| formula | space group | system | method | remark | volume [Å³ per atom] | experimental value |
|---|---|---|---|---|---|---|
| tetragonal Cu2GeV | I4/mmm | +1% [110] uniaxial strain | DFT-r2SCAN | - | 13.0 | - |
| trigonal AlN2Ti | P3m1 | - | MACE-MPA-0 (machine-learned potential) | doubtful: it relaxed to a cell whose proportions differ from the given one's by over 8% | 11.2 | - |
| tetragonal AlIn2Mn5 | I4/mmm | - | MACE-MPA-0 (machine-learned potential) | doubtful: it relaxed to a cell whose proportions differ from the given one's by over 8% | 15.0 | - |
| cubic PtSSb | P213 | - | MACE-MPA-0 (machine-learned potential) | - | 20.3 | - |
| cubic AsIn | Pa-3 | - | DFT-PBEsol | - | 25.6 | AsIn (F-43m): volume = 27.79 Å³/atom (diffraction) |
| rhombohedral In3Mg2MnS8 | R-3m | P = 1.5 GPa | DFT-PBEsol | - | 20.9 | - |
| SrZnTi2N4 | P4mm | - | DFT-HSE06 | - | 13.3 | - |
| rhombohedral CMgN2 | R-3m | -1% equibiaxial strain in (11-20) | DFT-HSE06 | - | 10.8 | - |